Calculated properties

* InLa2Si in Amm2: PET-OMAD-S (machine-learned potential) mean atomic volume 28.2 Å^3/atom
* As2Ga6P3Sb in P-4m2: GFN1-xTB (tight binding) mean atomic volume 23.9 Å^3/atom
* MgCdO2 in R3m: GGA-PBEsol mean atomic volume 14.0 Å^3/atom
* GeRuTi in P63/mmc: SCAN+rVV10 mean atomic volume 14.2 Å^3/atom
* AgMgSn2Sr in I-4m2, -3% uniaxial deformation along [001]: SevenNet-l3i5 (machine-learned potential) mean atomic volume 27.1 Å^3/atom
* PtScY in P4/nmm: rSCAN mean atomic volume 23.2 Å^3/atom
* GePbSi2Sn4 in Cm, +1.5% (001) biaxial strain: GGA-PBEsol mean atomic volume 30.1 Å^3/atom
* Ge2In2La in P-3m1: HSE mean atomic volume 26.0 Å^3/atom
* AuCaGaIn in C2/m, at 4.5 GPa: HSE12 mean atomic volume 20.5 Å^3/atom
* half-Heusler TiIrAs in F-43m, -1% biaxial strain in the (001) plane: GGA-PBEsol mean atomic volume 16.8 Å^3/atom
* CrGe2 in Fmmm: GGA-PBEsol (remark: doubtful: it relaxed to a cell whose proportions differ from the given one's by over 8%) mean atomic volume 13.5 Å^3/atom
* InN4ScY2 in P4/mmm: r²SCAN mean atomic volume 13.5 Å^3/atom
* L10 FePt in P4/mmm: MEAM (force field) mean atomic volume 13.3 Å^3/atom [experiment: volume = 13.80 Å³/atom (diffraction)]
* LaMg6Zr in P4/mmm: TPSS mean atomic volume 23.9 Å^3/atom
* Ba4SeS2Te in Pmmm: N12 mean atomic volume 35.7 Å^3/atom
* Bi2BrLaO4 in P4/mmm, +0.8% uniaxial deformation along [100]: r²SCAN mean atomic volume 18.6 Å^3/atom
* Ag3CrTe4 in P-43m: PET-OMat-S (machine-learned potential) mean atomic volume 35.1 Å^3/atom
* NTiZnZr in P2/m: r²SCAN mean atomic volume 14.7 Å^3/atom
* rock-salt MgSe, -2.25% uniaxial deformation along [111]: PBEsol+D3 mean atomic volume 20.0 Å^3/atom
* Ti3InB4 in Pmmm: r²SCAN mean atomic volume 11.0 Å^3/atom
* ZrTi2VN4 in R3m: PET-OMAD-S (machine-learned potential) mean atomic volume 9.7 Å^3/atom
* AlLiSe2 in I-42d: GGA-PBEsol mean atomic volume 22.9 Å^3/atom
* H2Hg2O3 in P-3m1: r2SCAN+D3(BJ) mean atomic volume 11.8 Å^3/atom
* Cd3Hg2Se5 in R3m: PBEsol+D3 mean atomic volume 27.9 Å^3/atom